DFT results

orthorhombic Rb2Na3InO4 (Pnnm) by HSE06 => theoretical least direct gap 3.56 eV
hexagonal Mg3Ti4N2 (0001) (P63/mmc) by r2SCAN => adsorption energy of whole H2O in r2SCAN -0.40 eV
Sr2SnGeO6 (I4/m) by r2SCAN => hole self-trapping energy 0.30 eV, depth of the self-trapped hole's level 1.25 eV
orthorhombic CsTa3TeSe2S3 (Amm2) by r2SCAN => density 6.15 g/cm³, energy above competing phases 19 meV/atom, cohesive energy 5.22 eV/atom, states at Fermi level 0.51 per eV per atom
monoclinic Cu4As7TeO24 (C2) by r2SCAN => volume 10 Å³/atom
orthorhombic lead(II) oxide by HSE06+D3 => theoretical least direct gap 3.20 eV, theoretical band gap with spin-orbit coupling 2.83 eV, density 10.03 g/cm³, energy above competing phases 10 meV/atom; vs experiment: band gap 2.8 eV (massicot (β), approximate value), density 9.71 g/cm³ (orthorhombic); PbO (P4/nmm): smallest direct gap 2.84 eV (300 K, optical absorption)
Al5Si18C20PN4 (P1), (121) surface by r2SCAN (remark: may be polar) => surface energy 3.4 J/m2
orthorhombic AcHfPS2 (101) (Pnma) by r²SCAN+rVV10 => surface energy 0.9 J/m2